DFT results

Crystal  Symmetry  System  lab value  Functional  Remark  Result
Ag4TeO4S  P213  Cu substituting for Ag (3-fold site), 1 in 16  -  HSE06 hybrid DFT  -  computed maximum gap around the Fermi energy 1.703 eV; computed highest occupied to lowest unoccupied eigenvalue gap 1.703 eV
silica  P1  oxygen-site fluorine (F_O) (site 7 of 8), 1 in 16  undoped SiO2 (amorphous, fused silica): band gap 9.0 eV (298 K)  optB88-vdW  -  computed maximum gap around the Fermi energy 2.689 eV; computed highest occupied to lowest unoccupied eigenvalue gap 1.737 eV
CoAsS  Pca21  Si substituting for As, 1 in 8  undoped CoAsS (cobaltite, Pca21): band gap 0.75 eV (298 K)  DFT-LDA  -  computed maximum gap around the Fermi energy 0.705 eV; computed highest occupied to lowest unoccupied eigenvalue gap 0.000 eV
Mg3Cd2HgS6  Cm  neutral vacancy on the sulfur sublattice (V_S) (site 2 of 6), 36-atom cell  -  DFT (PBEsol)  -  computed maximum gap around the Fermi energy 2.053 eV; computed highest occupied to lowest unoccupied eigenvalue gap 2.053 eV
RbAlC2O6  R-3  -  -  r2SCAN0  -  computed maximum gap around the Fermi energy 7.990 eV; computed highest occupied to lowest unoccupied eigenvalue gap 7.990 eV
delafossite ScCuO2  R-3m  -  optical gap 3.88 eV (3-layer polytype, powder, UV-vis absorption spectra)  GW (G0W0 from r2SCAN)  -  computed maximum gap around the Fermi energy 3.411 eV; computed highest occupied to lowest unoccupied eigenvalue gap 3.411 eV
Na2ZnSi2O6  Fdd2  oxygen-site sulfur (S_O) (site 2 of 3), 1 in 24  -  r2SCAN meta-GGA  -  computed maximum gap around the Fermi energy 4.087 eV; computed highest occupied to lowest unoccupied eigenvalue gap 4.087 eV
Hf2Pt2S3Se5  -  Te substituting for S (site 1 of 3) in a sheet, 1 in 9  -  HSE06 hybrid DFT  -  computed maximum gap around the Fermi energy 1.359 eV; computed highest occupied to lowest unoccupied eigenvalue gap 1.359 eV
In4Al4P7As  P2  -  -  HSE06 hybrid DFT  -  computed maximum gap around the Fermi energy 2.143 eV; computed highest occupied to lowest unoccupied eigenvalue gap 2.143 eV
HfGe3Si2N8  C2/m  neutral silicon on the germanium site (Si_Ge) (6-fold site), 28-atom cell  -  DD-r2SCANH  -  computed maximum gap around the Fermi energy 2.450 eV; computed highest occupied to lowest unoccupied eigenvalue gap 2.450 eV
Cs2CaI4  I4/mmm  Br substituting for I (2-fold site), 1 in 20  -  DD-r2SCANH  -  computed maximum gap around the Fermi energy 6.302 eV; computed highest occupied to lowest unoccupied eigenvalue gap 6.302 eV
magnesium cyanamide  R-3m  magnesium-site zirconium (Zr_Mg), 1 in 16  -  HSE06 hybrid DFT  -  computed maximum gap around the Fermi energy 3.466 eV; computed highest occupied to lowest unoccupied eigenvalue gap 1.496 eV; net μ_spin per cell 2 Bohr magnetons; maximum local spin moment 1.127 Bohr magnetons
ordered Cd0.75Zn0.25Te  P-4m2  cadmium-site indium (In_Cd) (site 1 of 2), 1 in 12  -  HSE06 hybrid DFT  -  computed maximum gap around the Fermi energy 1.243 eV; computed highest occupied to lowest unoccupied eigenvalue gap 0.000 eV
ordered PtS0.5Te1.5  -  sheet  -  HSE06 hybrid DFT  -  computed maximum gap around the Fermi energy 0.884 eV; computed highest occupied to lowest unoccupied eigenvalue gap 0.884 eV
ordered PbSe0.375Te0.625  P2/m  neutral vacancy on the lead sublattice (V_Pb) (site 3 of 5), 32-atom cell  -  rev-vdW-DF2  -  computed maximum gap around the Fermi energy 0.581 eV; computed highest occupied to lowest unoccupied eigenvalue gap 0.000 eV
SrCaPI  R3m  neutral Sr vacancy, 28-atom cell  -  HSE06 hybrid DFT  -  computed maximum gap around the Fermi energy 1.530 eV; computed highest occupied to lowest unoccupied eigenvalue gap 0.693 eV; net μ_spin per cell 2 Bohr magnetons; maximum local spin moment 0.233 Bohr magnetons
lithium superoxide  P21/c  oxygen-site fluorine (F_O) (4-fold site), 1 in 32  -  DD-RSH-CAM  doubtful  computed maximum gap around the Fermi energy 3.049 eV; computed highest occupied to lowest unoccupied eigenvalue gap 3.049 eV; net μ_spin per cell 1 Bohr magnetons
ilmenite-type zinc metagermanate  R-3  -  -  GW (G0W0 from HSE06)  -  computed maximum gap around the Fermi energy 5.246 eV; computed highest occupied to lowest unoccupied eigenvalue gap 5.246 eV
YSc6InN8  C2/m  neutral indium on the scandium site (In_Sc) (site 1 of 3), 32-atom cell  -  AK13  -  computed maximum gap around the Fermi energy 1.452 eV; computed highest occupied to lowest unoccupied eigenvalue gap 1.452 eV
ScInF4  P-1  -  -  HSE06 hybrid DFT  -  computed maximum gap around the Fermi energy 3.839 eV; computed highest occupied to lowest unoccupied eigenvalue gap 3.839 eV
RbTlO  C2/m  -  -  RS-DDH  -  computed maximum gap around the Fermi energy 2.612 eV; computed highest occupied to lowest unoccupied eigenvalue gap 2.612 eV
Th2N2S  P-3m1  sulfur-site bromine (Br_S), 1 in 6  -  HSE06 hybrid DFT  -  computed maximum gap around the Fermi energy 2.166 eV; computed highest occupied to lowest unoccupied eigenvalue gap 0.000 eV
ordered AgAlSe1.5Te0.5  C2  aluminum-site cobalt (Co_Al), 12.5% Co  -  HSE06 hybrid DFT  -  computed maximum gap around the Fermi energy 1.869 eV; computed highest occupied to lowest unoccupied eigenvalue gap 0.000 eV; net μ_spin per cell 2.005 Bohr magnetons; maximum local spin moment 2.415 Bohr magnetons
triclinic bismuth niobate  -  bismuth-site indium (In_Bi) (7-fold site), 1 in 4  undoped BiNbO4 (P-1): band gap 3.36 eV (powder, diffuse reflectance)  revM11  -  computed maximum gap around the Fermi energy 9.435 eV; computed highest occupied to lowest unoccupied eigenvalue gap 9.435 eV
Cs4Cu2SbBi  Amm2  -  -  HSE06 hybrid DFT  -  computed maximum gap around the Fermi energy 1.565 eV; computed highest occupied to lowest unoccupied eigenvalue gap 1.565 eV
CoAsO4  Pnc2  -  -  HSE06 hybrid DFT  -  computed maximum gap around the Fermi energy 3.413 eV; computed highest occupied to lowest unoccupied eigenvalue gap 3.413 eV
TaAt4  C2/m  tantalum-site niobium (Nb_Ta), 12.5% Nb  -  r2SCAN+D3(BJ)  -  computed maximum gap around the Fermi energy 0.341 eV; computed highest occupied to lowest unoccupied eigenvalue gap 0.341 eV
C-type lutetium pyrosilicate  -  lutetium-site manganese (Mn_Lu), 1 in 6  undoped Lu2Si2O7 (C2/m): optical gap 7.15 eV (10 K, exciton peak in synchrotron VUV luminescence excitation)  GAM  doubtful  computed maximum gap around the Fermi energy 2.076 eV
Mg2Hg3Zn2Te7  Cm  tellurium-site antimony (Sb_Te) (site 5 of 7), 4.76% Sb  -  AK13  -  computed maximum gap around the Fermi energy 1.226 eV; computed highest occupied to lowest unoccupied eigenvalue gap 0.000 eV
ordered Ga0.25Al0.75P0.25As0.75  Pmm2  gallium-site zinc (Zn_Ga), 1 in 4  -  SCAN+rVV10  -  computed maximum gap around the Fermi energy 1.564 eV; computed highest occupied to lowest unoccupied eigenvalue gap 0.000 eV
ordered InP0.75As0.25  I212121  neutral vacancy on the arsenic sublattice (V_As), 32-atom cell  -  r2SCANh  -  computed maximum gap around the Fermi energy 0.242 eV; computed highest occupied to lowest unoccupied eigenvalue gap 0.000 eV
Cu2HgSiSe4  Pmn21  Co substituting for Cu, 1 in 8  -  HSEsol  doubtful  computed maximum gap around the Fermi energy 0.548 eV